Simulation summary

Crystal  Symmetry  System  Method  Remark  Result  experiment
willemite-II Si$_{3}$N$_{4}$  -  +0.5% biaxial strain in the (111) plane  SevenNet-l3i5+D3(BJ) (machine-learned potential)  -  cell volume per atom 9.6 Å³ per atom  unstrained Si3N4 (P63/m): volume = 10.39 Å³/atom (200 K, diffraction)
GaTe  -  2D form  PBE+D3(BJ)  -  m$_{h}$* (harmonic average over directions) 2.045 m0  -
ordered CdScIn$_{0.5}$Ga$_{0.5}$O$_{4}$  C2/m, No. 12  -3% biaxial strain in the (010) plane, other dimensions held  PET-OMat-S (machine-learned potential)  -  E$_{strain}$ 24.94 meV per atom; mean in-plane stress σ$_{∥}$ (positive = tensile) -10.55 GPa  -
Fe6Co5Ni  Cmmm  +0.5% biaxial strain in the (001) plane  CHGNet 0.3.0 (machine-learned potential)  doubtful: it relaxed to a cell whose proportions differ from the given one's by over 8%  cell volume per atom 11.4 Å³ per atom  -
ZrSiC2  P4/mmm  -  DFT-PBEsol  -  elastic-constant Debye temperature T$_{D}$ 738.9 K  -
In$_{2}$ScGaO$_{6}$  P$\bar{6}$m2, No. 187  -  DFT-r2SCAN  -  average electron effective mass 0.27 m0  -
NbRh  Pmma, No. 51  +3% shear strain between [010] and [100]  DFT-PBE  -  DOS within ~0.2 eV of E$_{F}$ 1.023 states/eV per atom; Fermi-surface average of v$_{F}$ 3.951 10⁵ m/s  -
ordered W$_{0.5}$Mo$_{0.5}$Se$_{2}$  -  2D form, +3.6% uniaxial strain in its plane, at right angles to a shortest lattice vector, other dimensions held  DFT-PBE  -  ionization energy 5.20 eV  -
HfSe2  -  sheet  DFT-r2SCAN  -  calculated band gap E$_{g}$ 1.03 eV  -
InHF$_{2}$  P4/mmm, No. 123  -  DFT-r2SCAN  -  m$_{h}$* (harmonic average over directions) 0.598 m0  -
NbZr2O6  I4/mmm  -  PET-OMat-S (machine-learned potential)  -  cell volume per atom 11.0 Å³ per atom  -
IrAl$_{3}$  Pm$\bar{3}$m, No. 221  -  r2SCAN+rVV10  doubtful  total energy with respect to the Pmm2 structure -47.06 meV per atom  -
HfZr2TiO8  Cm  +0.75% biaxial strain in the (010) plane  DFT-PBEsol  -  E$_{strain}$ 1.368 meV per atom; mean in-plane stress σ$_{∥}$ (positive = tensile) 2.369 GPa  -
InC  P6$_{3}$/mmc, No. 194  -  PW91  without LO-TO splitting  highest phonon wavenumber at q = 0 (without LO–TO splitting) 468 cm^-1  -
V$_{2}$FeAu  P4/mmm, No. 123  at 12 GPa  DFT-PBEsol  -  DOS within ~0.2 eV of E$_{F}$ 1.331 states/eV per atom; Fermi-surface average of v$_{F}$ 2.577 10⁵ m/s; spin polarisation in the vicinity of the Fermi level 10.29 %; largest single-site spin moment (m$_{max}$) 0.863 μ_B  -
ordered Cd$_{0.25}$Hg$_{0.75}$S$_{0.75}$Se$_{0.25}$  Amm2, No. 38  -  DFT-r2SCAN  -  lowest optical phonon frequency at Γ (imaginary shown as negative) 18.27 cm^-1  -